formula & symmetry & system & functional & remark & maximum zone-center phonon frequency (no LO-TO splitting) [cm⁻¹] & observed \\
\hline
HfCu5Al4 & P4/mmm & - & DFT-PBEsol & without LO-TO splitting & 332 & - \\
rock-salt InN & Fm-3m & +0.5% uniaxial strain along [111] & PET-OMAD-S (machine-learned potential) & without LO-TO splitting & 292 & InN (F-43m): highest zone-centre phonon = 457 cm⁻¹ (film, Raman scattering) \\
TiHfTe4 & P2/m, monoclinic & pressurized to 1.5 GPa & r²SCAN+D3(BJ) & without LO-TO splitting & 255 & - \\
Al2Mg2S3Te2 & P-3m1, trigonal & -2.4% equibiaxial strain in (0001) & MACE-MPA-0+D3(BJ) (machine-learned potential) & without LO-TO splitting & 564 & - \\
CdHgZn2Te4 & P-4m2 & - & SevenNet-l3i5 (machine-learned potential) & without LO-TO splitting & 172 & - \\
SnSi3 & Cm & +1.5% biaxial strain in the (001) plane & GFN1-xTB (tight binding) & without LO-TO splitting & 466 & - \\
InAlGa2As4 & Amm2 & - & DFT-r2SCAN & without LO-TO splitting & 353 & - \\
Ca2RuIrGaSi & Pmm2 & +2.25% shear strain between [010] and [100] & DFT-PBEsol & without LO-TO splitting & 363 & - \\
SrBe2As2 & P-3m1, trigonal & - & DFT-PBEsol & without LO-TO splitting & 469 & - \\
NiCuTe & F-43m & -3% biaxial strain in the (001) plane & PET-OMat-S (machine-learned potential) & without LO-TO splitting & 220 & - \\
Zn5S2Se3 & Imm2, orthorhombic & - & PET-MAD-S 1.6 (machine-learned potential) & without LO-TO splitting & 320 & - \\
ZrTeS4 & C2/m, monoclinic & - & HSE06+D3 & without LO-TO splitting & 328 & - \\
YCaB4 & P6/mmm, hexagonal & - & BEEF-vdW & without LO-TO splitting & 615 & - \\
Ni2Nb & Cmcm, orthorhombic & - & DFT-PBEsol & without LO-TO splitting & 246 & - \\
GaSr2O4 & I4/mmm, tetragonal & - & DFT-r2SCAN & without LO-TO splitting & 616 & - \\
VTi2Si2 & P4/mbm, tetragonal & uniaxial strain ε = +1% along [110] & MACE-MPA-0 (machine-learned potential) & without LO-TO splitting & 417 & - \\